Task: estimate the LDA result for VTa2 [I4/mmm].
Answer: mean atomic volume 15.7 Å3/atom

Q: What does LDA give for In4BiSb3 [I4mm]?
A: The mean atomic volume is 27.4 Å3/atom.

Task: estimate the r2SCAN result for MnFeZn2 [Fm-3m].
Answer: electronic DOS in a window of about ±0.2 eV centered on the Fermi energy 0.499 states/eV per atom, Fermi-surface average of v_F 5.097 10⁵ m/s, spin polarization near E_F -38.49 % and largest atomic spin magnetic moment 3.692 μ_B

Task: estimate the r2SCAN+rVV10 result for tellurium(IV) oxide [Pmc21].
Answer: E_f -1.14 eV/atom
When TeO2 (P43212) is measured, the formation enthalpy is -322.7 kJ/mol (298.15 K).

Q: What does r2SCAN give for InAl4Sb5 [Imm2]?
A: The lowest q = 0 optical phonon frequency ν_opt (minus sign if imaginary) is 45.29 cm⁻¹, the mean clamped-ion dielectric constant is 10.91 and the zero-frequency electronic refractive index (directional average) is 3.304.

Task: estimate the PBEsol result for Mg2Ge2PN3 [C2].
Answer: electron effective mass 0.23 m_e

Q: What does PBEsol give for delta′-Ti2N [I41/amd] (-3% biaxial strain in the (100) plane) (remark: without LO-TO splitting)?
A: The highest optical phonon frequency at Γ is 727 cm⁻¹.

Q: What does mBEEF give for Sc2RuIn [P4/mmm] (at a pressure of 3 GPa)?
A: The electronic DOS in a window of about ±0.2 eV centered on the Fermi energy is 0.346 states/eV per atom and the Fermi-surface average of v_F is 5.706 10⁵ m/s.

Task: estimate the PBEsol result for chalcopyrite BeGeN2.
Answer: bulk modulus 202 GPa

Task: estimate the LDA result for AgPN2 [I-42d].
Answer: mean atomic volume 10.6 Å3/atom

Task: estimate the HSE06 result for Hf2PdSi2 [Immm] (remark: without LO-TO splitting).
Answer: highest optical phonon frequency at Γ 458 cm⁻¹

Task: estimate the r2SCAN result for HfGeS [P4/nmm].
Answer: lattice parameter a 3.624 Å, lattice parameter c 7.935 Å, density ρ 9.023 g/cm3, average nearest-neighbour interatomic distance 2.653 Å and mean separation ⟨d⟩ between sulfur and its 5 closest neighbors 2.708 Å
Measurements on HfGeS (P4/nmm) find a = 3.61, c = 7.94 Å and a density of 9.09 g/cm³ (tetragonal, X-ray density).

Q: What does PBEsol give for CaAg2GeS4 [I222] (uniaxial strain ∥ [100]: +0.75%)?
A: The elastic strain energy is 0.206 meV atom⁻¹ and the uniaxial stress σ (positive in tension) is 0.417 GPa.

Q: What does PBEsol give for Cd2Zn3S2Se3 [Imm2] (-2.25% uniaxial strain along [010], other dimensions held)?
A: The lowest q = 0 optical phonon frequency ν_opt (minus sign if imaginary) is 30.24 cm⁻¹.

Q: What does revTPSS give for BaNi2Ga2 [I4/mmm]?
A: The electronic DOS in a window of about ±0.2 eV centered on the Fermi energy is 0.650 states/eV per atom.

Q: What does r2SCAN give for HfMoSi2C4 [P3m1] (under biaxial strain of -2% in the (0001) plane)?
A: The out-of-plane strain ε_⊥ for the (0001) orientation is 1.122 %.

Task: estimate the PBEsol result for Pb3Ge5 [Amm2] (+2.25% biaxial strain in the (010) plane).
Answer: mean atomic volume 29.7 Å3/atom

Task: estimate the LDA result for TaNbMo2 [Pm].
Answer: electronic DOS in a window of about ±0.2 eV centered on the Fermi energy 0.613 states/eV per atom and Fermi-surface average of v_F 6.491 10⁵ m/s

Task: estimate the HSE06 result for cubic BaSnO3 [Pm-3m].
Answer: mean atomic volume 14.0 Å3/atom
Measurements on it find a volume of 13.87 Å³/atom (diffraction).

Task: estimate the r2SCAN result for Sr2SnF8 [C2/m].
Answer: mean atomic volume 15.8 Å3/atom

Task: estimate the PBEsol result for AuAg4In [Pm].
Answer: lattice parameter a 2.947 Å, lattice parameter b 4.747 Å, lattice parameter c 7.631 Å, density ρ 11.79 g/cm3, average nearest-neighbour interatomic distance 2.868 Å and mean separation ⟨d⟩ between indium and its 12 closest neighbors 2.925 Å

Task: estimate the HSE06 result for In5Al2As5Bi2 [R3m].
Answer: calculated band gap 0.00 eV

Task: estimate the r2SCAN result for Sc2CoIn [P4/mmm] (under biaxial strain of -1.5% in the (100) plane).
Answer: mean atomic volume 18.7 Å3/atom

Q: What does r2SCAN give for NbAs2 [C2/m] (+1.5% biaxial strain in the (001) plane)?
A: The elastic strain energy is 7.200 meV atom⁻¹ and the average in-plane normal stress (+ tensile, − compressive) is 4.083 GPa.

Q: What does vdW-DF3-opt2 give for MgZn3S2Te2 [R3m]?
A: The calculated band gap is 0.40 eV.

Q: What does PBEsol+D3 give for In2SeS [R3m]?
A: The lowest q = 0 optical phonon frequency ν_opt (minus sign if imaginary) is 44.36 cm⁻¹.

Task: estimate the vdW-DF-cx result for CoNiCuSn2 [P3m1] (under biaxial strain of -2% in the (11-20) plane).
Answer: calculated band gap 0.00 eV

Q: What does r2SCAN+rVV10 give for CoGaAl2 [Cmcm]?
A: The E_f is -0.23 eV/atom.

Task: estimate the HSE06 result for ScZn2NiB [P4/mmm].
Answer: mean atomic volume 13.6 Å3/atom

Q: What does HSE06 give for Ga2NSb [Cm]?
A: The electronic DOS in a window of about ±0.2 eV centered on the Fermi energy is 0.146 states/eV per atom.

Task: estimate the HISS+SOC result for In6P3SbAs2 [C2/m].
Answer: mean atomic volume 22.2 Å3/atom

Q: What does PBEsol give for ScAlN2 [P4/mmm] (-0.8% biaxial strain in the (001) plane)?
A: The lowest q = 0 optical phonon frequency ν_opt (minus sign if imaginary) is 151.3 cm⁻¹.